| formula | symmetry | method | remark | result | measured |
|---|---|---|---|---|---|
| monoclinic CsH2PO4 | P21/m | PBE0 | - | lattice parameter a 4.933 Å; lattice parameter b 6.401 Å; c 8.052 Å; β 109.19 ° | a = 7.912, b = 6.383, c = 4.88 Å (X-ray diffraction, on the paper's own axes) |
| monoclinic Na2Ti3O7 | P21/m | r2SCAN+rVV10 | - | lattice parameter a 8.510 Å; lattice parameter b 3.778 Å; c 9.102 Å; β 101.77 ° | - |
| 1T-ZrS2 | - | revPBE+D3 | - | lattice parameter a 3.611 Å; c 5.572 Å | a = 3.687, c = 5.862 Å (hexagonal) |
| monoclinic MnPS3 | C2/m | PBE+U | - | lattice parameter a 6.147 Å; lattice parameter b 10.645 Å; c 7.798 Å; β 105.01 ° | a = 6.077, b = 10.55, c = 6.805 Å (monoclinic layered, powder XRD, on the paper's own axes) |
| fluorite ThO2 | - | LDA | - | lattice parameter a 5.522 Å | a = 5.58 Å (C1 (fluorite or antifluorite type)) |
| tetragonal BaCuSF | P4/nmm | BLYP | - | lattice parameter a 4.217 Å; c 9.274 Å | a = 4.123, c = 9.033 Å |
| monoclinic Li3NiCoMnO6 | C2 | r2SCAN+U | - | lattice parameter a 4.962 Å; lattice parameter b 8.574 Å; c 5.014 Å; β 109.40 ° | - |
| orthorhombic Sr(OH)2 | Pnma | revPBE | it relaxed far from the starting structure | lattice parameter a 12.996 Å; lattice parameter b 3.929 Å; c 5.565 Å | - |
| NaCl-type UN | - | B3LYP | - | lattice parameter a 5.006 Å | a = 4.89 Å (rocksalt, 300 K) |
| tetragonal IrO2 | P42/mnm | HSE06 | - | lattice parameter a 4.466 Å; c 3.138 Å | a = 4.49, c = 3.14 Å (rutile) |
| Heusler Ni2VSn | - | PBE+D3 | - | lattice parameter a 5.973 Å | a = 6.035 Å (diffraction) |
| C15 HfCo2 | - | vdW-DF2 | - | lattice parameter a 7.014 Å | a = 6.918 Å (C15 Cu2Mg type) |